First-principles data

Q: What does LAK give for orthorhombic HgGdCsSe3 (Cmcm)?
A: The lattice constant a is 4.388 Å, the lattice constant b is 16.160 Å and the lattice constant c is 11.354 Å.
In the lab, HgGdCsSe3 (Cmcm) shows a = 4.238, b = 15.73, c = 11.011 Å (153 K, diffraction, on the paper's own axes).

Q: What does LAK give for hexagonal AuEuSb (P63/mmc)?
A: The magnetic moment is 2.33 μB per atom.
In experiments on it, the saturation moment per atom is 2.273 μB (single crystal, in a saturating field, in the basal plane, Isothermal magnetization at 2 K).

Task: estimate the vdW-DF3-opt2 result for FeNbSb half-Heusler.
Answer: volume 17.3 Å³ per atom

Q: What does r²SCAN+rVV10 give for triclinic NbI5 (P-1)?
A: The volume is 38.5 Å³ per atom.
In the lab, it shows a volume of 37.95 Å³/atom (diffraction).

Task: estimate the SCAN result for Ti2GeC MAX phase (P63/mmc).
Answer: bulk modulus 170 GPa
In experiments on it, the bulk modulus is 211 GPa (MAX phase).

Q: What does DFT (PBE) give for B1 PbSe?
A: The bulk modulus is 47 GPa.
Experiment gives it a bulk modulus of 54.1 GPa.

Q: What does MS2 give for cubic SrF2 (Fm-3m) (remark: without LO-TO splitting)?
A: The highest zone-center phonon is 288 cm⁻¹.
In the lab, it shows a highest zone-centre phonon of 383 cm⁻¹ (fluorite, 300 K).

Q: What does AM05 give for orthorhombic InGdBa2Se5 (Cmc21)?
A: The formation energy is -1.63 eV per atom.

Task: estimate the DFT (PBE) result for tetragonal Fe2B.
Answer: magnetic moment 1.22 μB per atom
Experiment gives it a saturation moment per atom of 1.27 μB (CuAl2 type).

Q: What does B3LYP give for stannite SnCoCu2S4 (on the r2SCAN structure)?
A: The calculated band gap is 1.82 eV.

Task: estimate the LAK result for 1T-HfTe2.
Answer: volume 34.1 Å³ per atom

Task: estimate the revTPSS result for defect chalcopyrite Ga2ZnSe4 (I-4).
Answer: volume 24.1 Å³ per atom

Task: estimate the BLYP result for orthorhombic HgBaSe2 (Pmc21).
Answer: formation energy -1.14 eV per atom

Q: What does r²SCAN+D4 give for zinc-blende InAs (F-43m) (remark: without LO-TO splitting)?
A: The highest zone-center phonon is 213 cm⁻¹.
Measurements on it find a highest zone-centre phonon of 221.8 cm⁻¹ (polycrystal, 295 K, micro-Raman).

Q: What does rev-vdW-DF2 give for rock-salt EuS (remark: the same as without the splitting, since it is a metal in rev-vdW-DF2)?
A: The highest phonon at Γ with LO-TO splitting is 213 cm⁻¹.
Experiment gives it a zone-centre LO phonon of 266.5 cm⁻¹ (cubic, IR measurement).

Q: What does MACE-MPA-0 (a learned potential that was trained on PBE), at its own relaxed structure and not DFT's give for tetragonal GdC2?
A: The volume is 14.6 Å³ per atom.